AuCrO2 (space group C2/m) | PET-OMat-S (machine-learned potential) (remark: doubtful: it relaxed to a cell whose proportions differ from the given one's by over 8%) | volume per atom 12.6 Å³/atom
Cd3ZnSe4 (space group P-43m) | PBE+D3(BJ) | volume per atom 26.8 Å³/atom
SrCaTi2O6 (space group P4/mmm) | PET-OMat-S (machine-learned potential) | volume per atom 12.0 Å³/atom
CsPbI2Br (space group Pmmm), started as P21/m | PBEsol | volume per atom 43.8 Å³/atom; vs observed: CsPbI2Br (P21/m): volume 48.16 Å³/atom (295 K, diffraction)
PtAu (space group R-3m) | PBEsol | volume per atom 15.9 Å³/atom
La3FeAl2O9 (space group P4/mmm), uniaxially strained by +1.5% along [001] | PBE | volume per atom 11.3 Å³/atom
NbZrN2 (space group P4/mmm) | r2SCAN | volume per atom 11.4 Å³/atom
In3Ga2P2As3 (space group R3m), +1% biaxial strain in the (0001) plane | WC | volume per atom 25.8 Å³/atom
Nb3Mo3RhAl (space group Pmm2) | vdW-DF-C09 | volume per atom 15.9 Å³/atom
ordered Mg0.25Cd0.75 (space group Pm-3m) | PBEsol | volume per atom 20.6 Å³/atom; vs observed: Mg0.25Cd0.75 (P63/mmc): volume 21.22 Å³/atom (diffraction)
tetragonal chromium monoboride | PBEsol | volume per atom 8.1 Å³/atom; vs observed: CrB (Cmcm): volume 8.55 Å³/atom (diffraction)
VRuO4 (space group Cmmm), uniaxially strained by +2.4% along [001] | CHGNet 0.3.0 (machine-learned potential) (remark: doubtful: it relaxed to a cell whose proportions differ from the given one's by over 8%) | volume per atom 10.7 Å³/atom
Sn2CS2 (space group I4/mmm) | PBE+D3(BJ) | volume per atom 17.9 Å³/atom
Ta2Al3C4 (space group P63/mmc), at 5 GPa | r2SCAN | volume per atom 10.9 Å³/atom
PtAu4 (space group Immm) | SevenNet-l3i5 (machine-learned potential) | volume per atom 17.5 Å³/atom
hcp Pd (space group P63/mmc) | TPSS | volume per atom 14.9 Å³/atom; vs observed: Pd (Fm-3m): volume 14.75 Å³/atom (diffraction)